Simulation summary

ordered BeTe0.5Se0.5 (R3m, No. 160); r2SCAN meta-GGA; net magnetic moment μ: 0.00 μB per atom
magnesium titanium oxide MgTi2O4 (I4_1/a, No. 88); spin-polarised G₀W₀@HSE06; E(lowest unoccupied d) − E_CBM (G₀W₀/HSE06): 0.00 eV
stibioclaudetite (SbAsO3) (P21/c); HSE06 hybrid DFT; theoretical band gap Eg: 4.50 eV
intermetallic La5Ag3 (I4/mcm, No. 140), (102) surface plane; r2SCAN meta-GGA; vacuum work function: 2.89 eV
silver beryllium tin selenide Ag2BeSnSe4 (I-42m, No. 121); r2SCAN+rVV10; E_form: -0.40 eV per atom
tellurium (I422, No. 97); diffusion Monte Carlo on cohesion (with LDA's fixed nodes); cohesive energy E_coh from diffusion quantum Monte Carlo: 2.22 eV per atom [experiment: Te (P3121): cohesive energy 196.73 kJ/mol (enthalpy of atomization at 298 K)]
spinel magnesium orthogermanate; r2SCAN, at 300 K with vibrations; phonon-corrected volume V at 300 K from the r2SCAN meta-GGA: 10.14 Å³ per atom [experiment: volume 10.01 Å³/atom (diffraction)]
hafnium vanadium oxide HfVO4 (C2/m, No. 12); r2SCAN+U; theoretical band gap Eg: 1.43 eV